Computed values

## tetragonal Hf1 Se8 Zr3 in P-4m2, #115
vdW-DF-cx results
electron effective mass: 0.53 m_e

## tetragonal Ni1 Si4 Ti1 in P4/mmm, #123
r2SCAN results
density of states within about 0.2 eV of the Fermi level: 0.339 states/eV per atom

## rhombohedral Co1 Pd1 in R-3m, #166
LDA results
magnetic moment: 1.03 μB/atom
observed: Co1 Pd1 (Fm-3m): saturation moment per atom 1.16 μB (extrapolated to 0 K and infinite field, magnetic induction)

## cubic Ag1 Al1 Ge1 in F-43m, #216
PBEsol results
density: 6.008 g/cm³
mean distance to the nearest neighbour: 2.651 Å
lattice constant a: 6.121 Å
mean distance from the Ag site to its 4 nearest neighbours: 2.651 Å

## H2 Mg2 O3, two-dimensional crystal
LDA results
remark: doubtful; without LO-TO splitting
highest zone-center phonon: 3852 cm-1

## VTe₂ (vanadium ditelluride), two-dimensional crystal
PBEsol results
remark: doubtful: it includes the strain energy of another functional's geometry
formation energy: -0.26 eV/atom

## trigonal Al3 Ga1 In2 N6 in P31m, #157, -2.4% uniaxial deformation along [0001]
PBE results
mean transverse strain: 0.584 %

## tetragonal C5 Si4 Sn1 in I-4m2, #119, (100) biaxial strain, ε = +1.5%
r2SCAN+rVV10 results
calculated smallest direct gap: 1.438 eV

## orthorhombic Fe9 Ni1 Pd1 Pt1 in Amm2, #38, (100) biaxial strain, ε = -4.5%
PBEsol results
remark: doubtful
energy relative to the unstrained cell: 22.63 meV/atom

## orthorhombic Br1 Lu1 S1 in Pmmn, #59
rev-vdW-DF2 results
volume: 27.5 Å³/atom

## cubic Fe1 Sb1 Ta1 in F-43m, #216, lattice parameters set to VFeSb values
LDA results
largest spin moment on one atom: 0.000 μB

## Cu6NBr3 in Fm-3m
PBEsol results
density: 6.403 g/cm³
mean distance to the nearest neighbour: 2.194 Å
lattice constant a: 8.701 Å
mean distance from the Cu site to its first shell of neighbours: 1.903 Å

## Hf1 S2 Se2 Zr1, two-dimensional crystal, in-plane εxx = εyy = +1%
PBE results
ionization potential: 5.92 eV

## La2FeScO6 in P4/mmm
PBEsol results
remark: doubtful
largest spin moment on one atom: 2.226 μB

## orthorhombic Al1 N4 Sc3 in Pmmm, #47
HSE06 results
calculated band gap: 1.33 eV

## fluorite-type PtSn₂ in Fm-3m, #225
PBE results
remark: doubtful
mean Fermi velocity: 8.875 10⁵ m/s

## orthorhombic Mo1 W1 in Amm2, #38
PBEsol results
volume: 15.5 Å³/atom

## tetragonal Al2 O6 Pb1 Zr1 in I-42m, #121
r2SCAN results
calculated smallest direct gap: 3.111 eV

## monoclinic Ti2 W3 in C2/m, #12
MACE-MPA-0 (machine-learned potential) results
bulk modulus: 210 GPa

## trigonal Cl9 Cs1 W3 in P-3, #147, (0001) biaxial strain, ε = -0.8%
r2SCAN results
remark: doubtful: the average over energy may be far from the value at the Fermi level itself, and can even change the other way
density of states within about 0.4 eV of the Fermi level: 0.360 states/eV per atom

## NiAs-type VP in P63/mmc
PBEsol results
volume: 12.9 Å³/atom
observed: volume 13.62 Å³/atom (diffraction)

## orthorhombic Cd1 Te4 Zn3 in Amm2, #38, +0.8% uniaxial deformation along [001]
PBE results
lattice constant a: 4.420 Å
lattice constant b: 8.853 Å
lattice constant c: 12.67 Å
density: 5.488 g/cm³
mean distance to the nearest neighbour: 2.695 Å
shortest distance from Zn to its first shell of neighbours: 2.660 Å

## trigonal iridium ditelluride, (11-20) biaxial strain, ε = -1.5%
PBE+D3(BJ) results
density of states within about 0.2 eV of the Fermi level: 0.554 states/eV per atom
mean Fermi velocity: 6.182 10⁵ m/s
energy relative to the unstrained cell: 3.788 meV/atom
mean in-plane stress, positive in tension: -1.780 GPa

## HgBrI in P-4m2
GW (G0W0@PBE) results
calculated band gap: 1.66 eV
observed: HgBrI (alloy, Cmc21): band gap 2.7 eV (approximate absorption edge from UV-vis diffuse reflectance)